Computed values

Task: estimate the DFT (PBE) result for Ni6MnO8 (space group R-3m) (+0.5% biaxial strain in the (0001) plane).
Answer: mean atomic volume 9.7 Å3/atom
When unstrained Ni6MnO8 (Fm-3m) is measured, the volume is 9.60 Å³/atom (diffraction).

Task: estimate the DFT (PBEsol) result for Pb2Ge3C5 (space group C2) (on the lattice of Pb2Si3C5).
Answer: computed minimum vertical band gap 2.003 eV

Q: What does RPBE give for ZnSnN2 (space group R3m)?
A: The formation energy per atom is 0.26 eV per atom.

Task: estimate the DFT (PBEsol) result for Ag2La2Si3O10 (space group I4/mmm).
Answer: computed band-gap energy 0.98 eV